Calculated properties

Calculations on RbGaGeCl6 [No. 149] with HSE yield a computed band-gap energy of 3.90 eV. With HSE, we obtain for K2CdSnS4 [No. 121] (at 4.5 GPa) a computed band-gap energy of 3.40 eV. As measured, K2CdSnS4 (monoclinic) at ambient pressure has a band gap of 2.2 eV. Calculations on Hf3SSe4Te [No. 156] (+0.5% uniaxial strain along [11-20]) with HSE06+D3(BJ) yield a computed band-gap energy of 0.00 eV. With GGA-PBEsol, we obtain for InCdBiBr5Cl [No. 1] a computed band-gap energy of 2.24 eV. With HSE, we obtain for Pt3Pd2 [No. 164] a computed band-gap energy of 0.00 eV. Calculations on Ba2SeS2 [No. 36] with DD-r2SCANH yield a computed band-gap energy of 3.09 eV. Calculations on LaAuSeTe [No. 166] (on the lattice of LaAgSeTe) with GGA-PBEsol yield a computed band-gap energy of 0.00 eV. Calculations on Li3PTeSe3 [Cm] with rev-vdW-DF2 yield a computed band-gap energy of 1.54 eV. Calculations on Ni2ZrTiO6 [No. 146] with GW (G0W0 from r2SCAN) yield a computed band-gap energy of 3.86 eV. Calculations on cubic perovskite BaCrO3 with PBEsol+DMFT (remark: not the ground state) yield a computed band-gap energy of 0.00 eV. With LDA, we obtain for ordered YTe0.5Se0.5 [No. 99] (on the lattice of In2TeSe) a computed band-gap energy of 0.00 eV. Calculations on orthorhombic FeS2 (+0.75% biaxial strain in the (001) plane) with HSEsol yield a computed band-gap energy of 2.21 eV. With rev-vdW-DF2, we obtain for Ta2WMoAs4 [Amm2] a computed band-gap energy of 0.00 eV. Calculations on YNiGa [No. 194] with LDA yield a computed band-gap energy of 0.00 eV. With LMBJ, we obtain for WSSe [No. 160] a computed band-gap energy of 1.18 eV. Experimentally, WSSe (R3m) has an optical gap of 1.84 eV (film, 1 layer, photoluminescence band centre). With HISS, we obtain for Cs3Rb2CuSb2 [R-3m] (+1.5% shear strain between [0001] and [11-20]) a computed band-gap energy of 1.82 eV.